Calculated properties

Within DFT-r2SCAN, the (010) surface of Mo3Ag in Cmmm (4.3 Å film) is found to have a work function of 4.4 eV.
ScZnIn in P63mc was studied in DFT-PBEsol (remark: without LO-TO splitting), where its highest zone-center phonon equals 231 cm⁻¹.
Zirconium replacing tin (Zr<sub>Sn</sub>) in chalcopyrite cadmium tin arsenide in I-42d (1 in 8) was studied in DFT-HSE06, where its calculated widest gap near the Fermi level equals 0.676 eV and its calculated gap between filled and empty levels equals 0.676 eV. In the lab, undoped CdSnAs2 (I-42d) shows a band gap of 0.26 eV.
Within HISS, Ag<sub>2</sub>SnTe<sub>3</sub> in Cmc2<sub>1</sub> is found to have a calculated smallest direct gap of 0.963 eV and a hole mass (harmonic mean over directions) of 0.574 m_e.